Computed values

Calculations on Pt5Ni intermetallic in #65 with DFT (PBEsol) (remark: doubtful: two programs disagree under PBEsol) yield an extinction coefficient at 589 nm of 5.015. With HSE06+D3(BJ), we obtain for C28H16S2 in P21/c (at 1.5 GPa) a calculated band gap of 2.39 eV. Calculations on CoPdAu2In intermetallic in #156 (uniaxial strain ε = -2% along [0001]) with r2SCAN meta-GGA yield a lattice constant a of 4.339 Å, a lattice constant c of 5.560 Å, a density of 12.35 g/cm³, a mean distance to the nearest neighbour of 2.666 Å, a shortest distance from Au to its first shell of neighbours of 2.596 Å and a longest distance from Au to its first shell of neighbours of 2.920 Å. With DFT-LDA, we obtain for the titanium platinum oxide TiPtO4 in #44 (remark: doubtful: it includes the strain energy of another functional's geometry) an energy of formation of -2.11 eV per atom. With rVV10, we obtain for ReMo3S7Se in #156 a volume of 18.9 Å³ per atom. With PET-OMat-S (machine-learned potential), we obtain for the silver copper indium sulfide Ag2CuInS4 in #40 a shear modulus (Hill average) of 11.24 GPa, a Young's modulus (Hill average) of 31.74 GPa, a highest zone-centre vibration of the computed cell of 293.9 cm⁻¹, an energy relative to the I-4 order of 14.05 meV/atom, a Poisson's ratio (Hill average) of 0.412 and a longitudinal speed of sound in a polycrystal of 3.945 km/s. Calculations on the lithium zirconium carbide LiZr3C2 in #194 with PET-OMat-S (machine-learned potential) yield a shear modulus (Hill average) of 32.28 GPa, a Young's modulus (Hill average) of 82.88 GPa, an elastic constant C11 of 213.8 GPa, an elastic constant C12 of 57.28 GPa, an elastic constant C13 of 22.92 GPa and an elastic constant C33 of 59.89 GPa. With DFT (PBEsol), we obtain for Fe4Co3 intermetallic in #139 (at 16 GPa) a change in volume of -6.208 %. With DFT (PBEsol), we obtain for Ti3TaAl2N2 in P-3m1 (P-3m1 order with 17% unlike pairs) a volume of 13.1 Å³ per atom. Calculations on the titanium cobalt tin antimonide Ti8Co4SnSb3 in #8 with PET-OMat-S (machine-learned potential) (remark: without LO-TO splitting) yield a top optical phonon of 276 cm⁻¹. With HSE06 hybrid DFT, we obtain for the yttrium manganese zirconium sulfide Y2MnZrS6 in #146 (+1.6% biaxial strain parallel to (10-10)) a lattice constant c of 18.16 Å, a density of 3.675 g/cm³, a mean distance to the nearest neighbour of 2.576 Å, a shortest distance from Zr to its first shell of neighbours of 2.519 Å, a longest distance from Zr to its first shell of neighbours of 2.634 Å and a strain normal to the (10-10) plane of -1.575 %. With DFT (PBEsol), we obtain for Y2Co4In3 intermetallic in #164 a density of 8.241 g/cm³, a mean distance to the nearest neighbour of 2.578 Å, a lattice constant a of 4.558 Å, a lattice constant c of 8.491 Å and a mean distance from the Co site to its first shell of neighbours of 2.803 Å. With r2SCAN meta-GGA, we obtain for Ti3NbC2N2 in R-3m (at 12 GPa) a lattice constant a of 3.021 Å, a lattice constant c of 29.61 Å, a density of 6.140 g/cm³, a mean distance to the nearest neighbour of 2.118 Å, a shortest distance from Ti to its first shell of neighbours of 2.108 Å and a longest distance from Ti to its first shell of neighbours of 2.143 Å. Calculations on V2TeSe6 in #162 with BEEF-vdW yield an energy of formation of -0.35 eV per atom. With r2SCAN meta-GGA, we obtain for CaTiCl5 in C2/c a volume of 26.9 Å³ per atom. With PET-OMAD-S (machine-learned potential), we obtain for the silver gold bismuth antimonide Ag2Au6BiSb in #5 a bulk modulus of 115 GPa. With MACE-MPA-0 (machine-learned potential), we obtain for the nickel aluminum silicide Ni6Al5Si in #65 a volume of 11.8 Å³ per atom. With rVV10, we obtain for C18H14N2S4 in #14 (-1% biaxial strain parallel to (100)) a volume of 10.8 Å³ per atom. As measured, unstrained C18H14N2S4 (P21/c) has a volume of 11.28 Å³/atom (295 K, diffraction). Calculations on W4ReMo3Sn4 in Amm2 with PET-MAD-S 1.6 (machine-learned potential) yield a volume of 18.7 Å³ per atom. Calculations on C4H2N4S4 in #15 (at 4.5 GPa) with HSE06+D3 yield a calculated smallest direct gap of 4.172 eV. With HSE06 hybrid DFT, we obtain for MnCuSn in I4mm (at 8 GPa) a calculated band gap of 0.00 eV. With TASK, we obtain for Cs2TiI3Cl3 in #42 a calculated smallest direct gap of 1.396 eV. With r²SCAN+D3(BJ), we obtain for InSe (indium(II) selenide) in #12 (-1% biaxial strain parallel to (100)) (remark: doubtful: it relaxed to a cell whose proportions differ from the given one's by over 8%) a calculated smallest direct gap of 1.651 eV. In experiments on unstrained InSe (layered), the smallest direct gap is 1.42 eV (optical). Calculations on Mo3GaC2 in P63/mmc with RPA@r²SCAN yield an energy of formation of -0.05 eV per atom. With MN15, we obtain for LiS (lithium persulfide) in #194 (+3% biaxial strain parallel to (0001)) a calculated smallest direct gap of 4.631 eV. Calculations on FeCo2Rh in C2/m with r2SCAN meta-GGA yield a net moment of 1.89 μB per atom. Calculations on AlGaS2Te in #25 with DFT (PBEsol) (remark: doubtful) yield a mean electron mass of 0.46 electron masses. With DFT (PBEsol), we obtain for the calcium zinc antimonide CaZnSb2 in #139 a bulk modulus of 45 GPa. Calculations on the calcium chromium oxide CaCrO2 in #123 (constrained to the CaCuO2 lattice) with r²SCAN-L yield a net moment of 0.72 μB per atom. Calculations on the strontium zinc oxide Sr2ZnO3 in #164 (constrained to the Ca2ZnO3 lattice) with rMS-RPBEl yield a calculated band gap of 3.37 eV. Calculations on In4Ga2P3As3 in #115 with SG4 (remark: without LO-TO splitting) yield a top optical phonon of 333 cm⁻¹. With r2SCAN meta-GGA, we obtain for Ag2Al2SeS3 in C2 a volume of 22.0 Å³ per atom.